DFT results

Formula, Symmetry, Case, Functional, Remark, Result, measured
GeSc₂S₄, I-4m2, -, GGA-PBEsol, -, calculated band gap 0.24 eV, -
Fe₃Ir₂PdNi₆, Pmm2, -1.2% biaxial strain parallel to (001), GGA-PBEsol, -, lattice constant a 3.544 Å; lattice constant b 3.572 Å; lattice constant c 10.96 Å; density 12.09 g/cm³; mean distance to the nearest neighbour 2.498 Å; shortest distance from Ni to its first shell of neighbours 2.451 Å, -
YZnSn, P6₃/mmc, -, vdW-DF3-opt2, -, calculated band gap 0.00 eV, -
orthoenstatite-type MgGeO₃, -, -0.75% biaxial strain parallel to (001), HSE, -, volume 11.2 Å³ per atom, "unstrained MgGeO3 (C2/c): volume = 10.88 Å³/atom (293 K, diffraction)"
Cu2Ga2SiGeSe8, C2, -, r²SCAN, -, mean electron effective mass 0.25 electron masses, -
SrPbMo₂O₈, I-4, "under uniaxial strain of +1.6% in the [001] direction, other dimensions fixed", OFR2, -, calculated smallest direct gap 3.333 eV, -
ZnHgS₂, P2₁/m, -, GLLB-SC, -, mean electron effective mass 0.21 electron masses, -
Co₃PtCu, R3m, -, r²SCAN, -, density of states within about 0.2 eV of the Fermi level 0.685 states/eV per atom; spin polarisation near the Fermi level -59.19 %; largest spin moment on one atom 2.003 μB, -
Pd₃In, Pm-3m, "under uniaxial strain of +1.6% in the [111] direction, other dimensions fixed", HSE03, -, calculated band gap 0.00 eV, -
C₅N₄, R3c, P = 2 GPa, rev-vdW-DF2, -, mean electron effective mass 1.78 electron masses, -
SrAgGe₃, I4mm, -, PET-OMAD-S (machine-learned potential), -, bulk modulus 63 GPa, -
Ni₄Sn₃Sb, Cm, -, optPBE-vdW, -, calculated band gap 0.00 eV, -
C₆H₁₀INO₂, P-1, P = 2 GPa, r2SCAN+D3(BJ), doubtful, mean electron effective mass 3.02 electron masses, -
LiB3S5, P1, -, r2SCAN50, -, calculated smallest direct gap 6.200 eV, -
VFeGaC, P-3m1, -, r²SCAN, -, volume 11.2 Å³ per atom, -
InAl₃N₃Sb, Cm, -, r²SCAN, -, volume 16.2 Å³ per atom, -